Simulation summary

According to DFT-HSE06, K8MnGa7O16(OH)4 (#1) has a theoretical band gap of 1.65 eV. At the DFT-r2SCAN level, Nb2S5 (#11) shows a theoretical band gap of 0.00 eV. According to r2SCAN+rVV10, RbBi3S5 (#62) has a theoretical band gap of 1.70 eV. At the DFT-r2SCAN level, ordered Cs1.5Li0.5Sr3Si8 (#122) shows a theoretical band gap of 1.49 eV. At the DFT-r2SCAN level, SrZnAl2S5 (P21) shows a theoretical band gap of 3.13 eV. According to r2SCAN+U, CuCrTiO4 (#12) has a theoretical band gap of 0.82 eV. According to r2SCAN+rVV10, Nb2MoTe4 (#169) has a theoretical band gap of 0.31 eV. According to DFT-HSE06, MgHg2CoTe4 (I-42m) has a theoretical band gap of 1.62 eV. According to DFT-HSE06, Al4SiC4 (#186) has a theoretical band gap of 1.05 eV. As measured, it has a band gap of 2.5 eV (hexagonal wurtzite-type Al4SiC4, phase modulated spectroscopic ellipsometry). According to DFT-HSE06, RhSCl (#166) has a theoretical band gap of 1.86 eV. According to r2SCAN+rVV10, In2S3 (P3m1) (no spin) has a theoretical band gap of 1.15 eV. Experiment gives In2S3 (I41/amd) a band gap of 2.1 eV. According to DFT-HSE06, HfOs (Pm-3m) has a theoretical band gap of 0.00 eV. According to DFT-r2SCAN, Ga2V3S6 (#164) has a theoretical band gap of 0.54 eV. At the DFT-r2SCAN level, Ga3C (P6/mmm) shows a theoretical band gap of 0.00 eV. At the DFT-r2SCAN level, Li7O2 (I4/mmm) shows a theoretical band gap of 0.00 eV. At the r2SCAN+U level, NiSc3O6 (#148) shows a theoretical band gap of 1.28 eV. According to DFT-r2SCAN, TaNb2C3 (P63/mmc) (no spin) has a theoretical band gap of 0.00 eV. At the DFT-r2SCAN level, Hf2FeAl3 (#212) shows a theoretical band gap of 0.00 eV. At the r2SCAN+rVV10 level, Sn8W8Se41 (P1) (no spin) shows a theoretical band gap of 0.00 eV. At the DFT-HSE06 level, MoO2F (P4/mmm) shows a theoretical band gap of 0.00 eV. At the DFT-HSE06 level, BaMnO3 (#187) shows a theoretical band gap of 3.53 eV. According to r2SCAN+U+rVV10, CoInTeO5 (P21/c) has a theoretical band gap of 2.42 eV. According to DFT-HSE06, Cs2SiAs2 (#72) has a theoretical band gap of 1.78 eV. At the DFT-r2SCAN level, V5O12 (#82) shows a theoretical band gap of 0.00 eV.